Calculated properties

Crystal & Symmetry & Case & Method & Remark & Result & observed \\
\hline
cubic intermetallic NbRu2 & Fd-3m, cubic & - & HSE12 & - & theoretical electronic band gap 0.00 eV & - \\
monoclinic titanium tantalum nitride Ti2Ta4N3 & Cm, monoclinic & - & DFT (PBEsol) & - & Debye temperature derived from elastic moduli 480.2 K & - \\
orthorhombic zirconium telluride Zr5Te & Cmmm, orthorhombic & under 8 GPa & rMS-RPBEl & - & D(E) averaged from about 0.2 eV below to about 0.2 eV above EF 1.177 states/eV per atom & - \\
trigonal Ta4Ga2CN & P-3m1, trigonal & - & hybrid DFT (HSE06) & - & theoretical electronic band gap 0.00 eV & - \\
tetragonal SnGe4C & I-4m2, tetragonal & (001) biaxial strain, ε = +1.5% & v2-sregTM & doubtful: the average over energy may be far from the value at the Fermi level itself, and can even change the other way & D(E) averaged from about 0.2 eV below to about 0.2 eV above EF 0.187 states/eV per atom & - \\
trigonal thallium zirconium fluoride Tl2ZrF6 & P-3m1, trigonal & under 5 GPa & SOGGA & - & volume per atom 15.1 Å3/atom & - \\
Pt6AlGe & I-42m & - & DFT-LDA & - & D(E) averaged from about 0.2 eV below to about 0.2 eV above EF 0.507 states/eV per atom & - \\
rhombohedral intermetallic LaAu2Al & R-3m, rhombohedral & - & DFT (r2SCAN) & - & formation enthalpy -0.78 eV/atom & - \\
trigonal Cd2OS & P3m1, trigonal & under 1 GPa & SevenNet-l3i5 (machine-learned potential) & - & lowest zone-centre optic mode frequency (negative when imaginary) 41.69 cm^-1 & - \\
trigonal cadmium sulfide CdS & P3_221, trigonal & - & HSE06+D3(BJ) & doubtful & volume per atom 19.5 Å3/atom & CdS (F-43m): volume = 24.81 Å³/atom (diffraction) \\
Sn2Zn2Se3Te & Cm & - & DFT-LDA & doubtful: the gap is so narrow that the bands may be inverted & harmonic mean of the directional hole effective masses 0.625 m₀ & - \\
1T-SnS2 & - & applied [11-20]–[1-100] shear of +1.5% & vdW-DF-C09 & - & E_strain 0.733 meV/atom; shear stress τ 0.696 GPa & - \\
tetragonal cobalt nickel silicide CoNiSi2 & P4mm, tetragonal & at the lattice parameters of PtNiSi2 & hybrid DFT (HSE06) & - & net spin moment 0.27 μB per atom & - \\
tetragonal intermetallic Lu3RhNi2 & P4/mmm, tetragonal & - & r2SCAN+rVV10 & - & D(E) averaged from about 0.2 eV below to about 0.2 eV above EF 0.532 states/eV per atom & - \\
rhombohedral titanium tungsten niobium carbide TiW2Nb3C3 & R3, rhombohedral & - & DFT (r2SCAN) & - & ρ 10.15 g/cm^3; average distance from each atom to its closest neighbor 2.138 angstrom; unit-cell parameter a 5.336 angstrom; unit-cell parameter c 14.54 angstrom; mean distance between the tungsten site and the 3 closest atoms 2.117 angstrom & - \\
rhombohedral titanium indium nitride Ti2In2N & R-3m, rhombohedral & - & DFT (r2SCAN) & without LO-TO splitting & highest Γ-point phonon frequency 560 cm^-1 & - \\
NbTiGe & I4/mmm & - & hybrid DFT (HSE06) & - & lowest zone-centre optic mode frequency (negative when imaginary) 107.5 cm^-1 & - \\
monoclinic barium molybdenum selenide Ba3MoSe6 & C2/m, monoclinic & - & DFT (PBEsol) & - & mean first-shell distance ⟨R⟩ for the Se site 2.522 angstrom & - \\
hexagonal ordered V2Ga0.5Al0.5N & P-6m2, hexagonal & - & DFT (PBEsol) & - & formation enthalpy -0.90 eV/atom & - \\
Sr2TeBr2 & P-3m1 & - & optB88-vdW & - & volume per atom 35.6 Å3/atom & - \\
CuAu-ordered CuAlSe2 & - & -1.6% [110] uniaxial strain & rVV10 & - & lowest zone-centre optic mode frequency (negative when imaginary) 17.01 cm^-1 & - \\
tetragonal scandium silver fluoride ScAgF4 & P4/mmm, tetragonal & - & DFT (PBEsol) & - & bulk modulus K 100 GPa & - \\
monoclinic ordered In0.25Ga0.75P0.5Sb0.5 & C2, monoclinic & - & SG4 & - & volume per atom 25.1 Å3/atom & - \\
rhombohedral intermetallic Zr2V3Cr & R-3m, rhombohedral & - & DFT (PBEsol) & without LO-TO splitting & highest Γ-point phonon frequency 284 cm^-1 & - \\